When ordered Mg0.75Zn0.25O in C2/m (+0.8% (010) biaxial strain) is calculated with SCAN0, the computed bandgap energy is 6.3 eV. When Ba3Pt3AlZn2In3 in Cm is calculated with DFT-LDA (remark: doubtful: it includes the strain energy of another functional's geometry), the formation energy from the elements is -0.6 eV atom⁻¹. When SrCaSc2As2O2 in Pm is calculated with DFT (PBEsol) (remark: doubtful: it relaxed to a cell whose proportions differ from the given one's by over 8%), the formation energy from the elements is -2.1 eV atom⁻¹. We ran r2SCAN meta-GGA on NaBiOTe in P4/nmm (remark: without LO-TO splitting) and found that its highest phonon wavenumber at q = 0 (without LO–TO splitting) is 398 cm⁻¹. We ran HSE06 hybrid DFT on ScTaP2 in I41/amd and found that its computed bandgap energy is 0.0 eV. We ran HSE06+D3(BJ) on TiPt2Se4Te2 in P-3m1 (+2% [11-20] uniaxial strain) and found that its magnetic moment per atom is 0.0 μ_B/atom. We ran HSE06 hybrid DFT on Zr2AlSiGe in Imm2 and found that its Debye characteristic temperature from elastic data is 469.2 K. When ordered LiBr0.2I0.8 in I4/mmm is calculated with PBEsol+D3(BJ) (remark: doubtful), the direction-averaged hole mass mh (harmonic mean) is 0.813 m₀. We ran r2SCAN+D3(BJ)-ATM+SOC on RbCdCl3 in P63/mmc (+1.5% biaxial strain in the (10-10) plane) and found that its ΔE vs. the undeformed cell is 1.513 meV per atom and its mean biaxial stress (tension positive) is 0.550 GPa. When ordered In0.4Al0.6N in I-4m2 (lattice parameters set to In2Ga3N5 values) is calculated with HSE06 hybrid DFT, the frequency of the lowest Γ-point optical mode (negative values denote imaginary frequencies) is 96.77 cm⁻¹. We ran DFT (PBEsol) on Ta3Mn2Fe in P4/mmm (on the lattice of V3Mn2Fe) and found that its average nearest-neighbor distance ⟨dNN⟩ is 2.452 angstrom and its ⟨d⟩ from the Ta site to its 8 NNs is 2.455 angstrom. When Mg4S2SeTe in R3m is calculated with r2SCAN meta-GGA, the formation energy from the elements is -1.4 eV atom⁻¹. We ran r2SCAN meta-GGA on BaMg3La2 in P4/mmm (-4.5% uniaxial strain along [110]) and found that its average DOS within approximately ±0.2 eV of the Fermi level is 0.901 states/eV per atom, its ΔE vs. the undeformed cell is 9.845 meV per atom and its σ_uniaxial (tensile > 0) is -2.008 GPa. When CuAl4 in R-3m is calculated with DFT-LDA, the average DOS within approximately ±0.2 eV of the Fermi level is 0.369 states/eV per atom. When zinc-blende cadmium telluride in F-43m (-0.8% [110] uniaxial strain) is calculated with LDA (VWN), the computed direct gap Eg,dir is 0.374 eV. As measured, unstrained CdTe (F-43m) has a band gap of 1.5 eV (bulk). We ran PBEsol+D3 on InAlSb2 in P2/m and found that its computed bandgap energy is 0.0 eV. When ordered AlP0.75As0.25 in Amm2 is calculated with GFN1-xTB (tight binding), the G_Hill is 35.64 GPa, the Hill Young's modulus EH is 91.39 GPa, the polycrystalline Poisson's ratio ν (Hill average) is 0.282, the theoretical Vickers hardness (Hv, empirical model) is 5.382 GPa, the longitudinal sound velocity vl (polycrystalline) is 6.628 km s⁻¹ and the transverse sound velocity vt of the polycrystalline aggregate is 3.652 km s⁻¹. We ran r2SCAN meta-GGA on BaAu2PbTe4 in I222 (lattice parameters set to BaAu2GeTe4 values) and found that its frequency of the lowest Γ-point optical mode (negative values denote imaginary frequencies) is 16.56 cm⁻¹. When Zn4SSeTe2 in P3m1 is calculated with DFT-LDA, the me* is 0.08 m₀. We ran N12 on HfAg2 in P6/mmm and found that its Debye characteristic temperature from elastic data is 255.8 K. When LuCuO2 in P63/mmc (-1.5% equibiaxial strain in (10-10), other strain components zero) is calculated with r2SCAN meta-GGA, the frequency of the lowest Γ-point optical mode (negative values denote imaginary frequencies) is 19.43 cm⁻¹, the average electronic part of the relative permittivity is 4.880 and the isotropically averaged refractive index n(λ → ∞) is 2.209. When Mo3Pb in Pm-3n is calculated with r2SCAN+SOC, the V/N is 17 Å³ per atom. We ran r2SCAN+D3(BJ)-ATM on AuCaBi in F-43m and found that its average DOS within approximately ±0.4 eV of the Fermi level is 0.113 states/eV per atom. When Sr2Cr3As2O2 in I-4m2 (pressurized to 8 GPa) is calculated with r2SCAN+rVV10, the average DOS within approximately ±0.2 eV of the Fermi level is 0.235 states/eV per atom, the spin polarization ratio near the Fermi energy is 3.80 % and the largest single-site spin moment (m_max) is 3.202 Bohr magnetons. Experimentally, Sr2Cr3As2O2 (I4/mmm) at ambient pressure has an ordered moment of 3.34 μB (for Cr, neutron powder diffraction).